First-principles data

rev-vdW-DF2 predicts that 2H-WSe$_{2}$ has a calculated band gap of 0.94 eV. In the lab, it shows a band gap of 1.2 eV (2H).
PBEsol+D3 gives CaAl$_{2}$Si$_{2}$ (No. 164) a calculated band gap of 0.00 eV. In experiments on CaAl2Si2 (P-3m1), the band gap is 0 eV (CaAl2Si2 type, a metal, no gap).
HSE06@PBE predicts that HfGeSi$_{2}$O$_{8}$ (No. 156) (under 3 GPa) has a calculated band gap of 6.09 eV.
PBE+D3(BJ) gives ordered InSe$_{0.75}$S$_{0.25}$ (No. 156) (+0.75% isotropic strain within the (0001) plane) a calculated band gap of 0.35 eV.
GGA-PBE gives Sr$_{2}$PdO$_{3}$ (No. 71) (+0.75% isotropic strain within the (100) plane) (remark: doubtful: the gap is so narrow that the bands may be crossed or inverted) a calculated band gap of 0.14 eV.
DFT-LDA predicts that TeBr2 (P42/mnm) (at 1 GPa) has a calculated band gap of 0.58 eV.
GGA-PBE gives RuHfSr₂O₆ (P4/mcc, #124) ((001)-plane biaxial strain: +1.2%) a calculated band gap of 0.00 eV.
GGA-PBEsol predicts that C36 NbCo$_{2}$ (No. 194) (under 5 GPa) has a calculated band gap of 0.00 eV. Measurements on NbCo2 (MgCu2 type, Fd-3m) at ambient pressure find a band gap of 0 eV (a metal, no gap).
GGA-PBE gives LaCl3 (P63/m) (on the lattice of LaBr3) a calculated band gap of 3.26 eV. As measured, LaCl3 (hexagonal, P63/m) has a band gap of 7.0 eV (single crystal, Ce-doped).
r²SCAN gives a free-standing 2D crystal of GeSb$_{2}$Te$_{4}$ a calculated band gap of 0.56 eV.
LDA (VWN) predicts that GaN (No. 194) (under 6 GPa) has a calculated band gap of 1.19 eV. When GaN (wurtzite, P63mc) at ambient pressure is measured, the band gap is 3.39 eV (298 K).
GW (G0W0 from PBE) predicts that AsTaO$_{4}$ (No. 65) (Cmmm symmetry prior to relaxation) has a calculated band gap of 1.89 eV.
optB88-vdW gives Ge3Br2I4 (P-3m1) (-2% biaxial strain in the (0001) plane) a calculated band gap of 1.01 eV.
HSE gives GeTiO3 (Pm-3m) a calculated band gap of 3.18 eV.
GGA-PBE gives AgIn (No. 187) (+1.5% isotropic strain within the (0001) plane) a calculated band gap of 0.00 eV.
GGA-PBE predicts that NbFeSb (No. 216) (uniaxial strain ∥ [001]: +1.5%) has a calculated band gap of 0.45 eV. As measured, unstrained NbFeSb (F-43m) has a band gap of 0.41 eV (room-temperature FTIR reflectance).
GGA-PBEsol gives Ti3NbO8 (P-4m2) a calculated band gap of 0.00 eV.
PBE+D3(BJ) predicts that InB7N7P (Imm2) has a calculated band gap of 0.00 eV.
GGA-PBEsol predicts that Y$_{2}$Ni$_{3}$PCl (No. 160) has a calculated band gap of 0.00 eV.
PW91 predicts that InGaN2 (R3m) has a calculated band gap of 0.33 eV. In experiments on In0.5Ga0.5N (alloy, wurtzite, P63mc), the band gap is 1.75 eV (film, 295 K, optical absorption).
SCAN predicts that TiNiIn (Amm2) has a calculated band gap of 0.00 eV.
r2SCAN+D3(BJ) gives SnPtSe$_{4}$ (No. 10) a calculated band gap of 0.51 eV.
LAK predicts that WO$_{3}$ (No. 61) (uniaxial strain ∥ [001]: +2%) has a calculated band gap of 1.82 eV. When unstrained WO3 (P21/c) is measured, the band gap is 2.76 eV.
GGA-PBEsol gives hexagonal Y$_{2}$O$_{3}$ (No. 164) (in the unit cell of Gd$_{2}$O$_{3}$) a calculated band gap of 3.98 eV. Experiment gives unstrained Y2O3 (Ia-3) a band gap of 5.6 eV (approximate).
GGA-PBE gives tetragonal WSi$_{2}$ (ε = -2.25% along [100], all other strain components zero) a calculated band gap of 0.00 eV. Measurements on WSi2 (hexagonal, P6222) find a band gap of 0.4 eV (film, resistivity vs temperature).
GW (G0W0 from PBE) gives 2H-SiC (P63mc) (-0.5% uniaxial strain along [0001]) a calculated band gap of 3.11 eV. In the lab, unstrained SiC (2H, P63mc) shows a band gap of 3.2 eV.
rVV10 gives Ti$_{2}$CS$_{2}$ (No. 139) (shear strain of +1.12% between the [110] and [001] directions) a calculated band gap of 0.00 eV.
GGA-PBEsol predicts that Cs$_{2}$SnCdCl$_{6}$ (No. 123) (in the unit cell of Cs$_{2}$SnGeCl$_{6}$) has a calculated band gap of 0.00 eV.
HSEsol predicts that Nb2O5 (I4/mmm) has a calculated band gap of 2.30 eV. In experiments on Nb2O5 (phase not stated), the band gap is 3.4 eV (approximate).
HSE06@PBE gives Rb$_{4}$GeS$_{4}$ (No. 215) (-3% isotropic strain within the (001) plane) a calculated band gap of 3.52 eV.
GGA-PBEsol predicts that ordered InP$_{0.5}$As$_{0.5}$ (No. 31) (remark: doubtful: the gap is so narrow that the bands may be crossed or inverted) has a calculated band gap of 0.03 eV.
GGA-PBE gives YHfCoNi (Pmc21) (+1.6% uniaxial strain along [100]) a calculated band gap of 0.00 eV.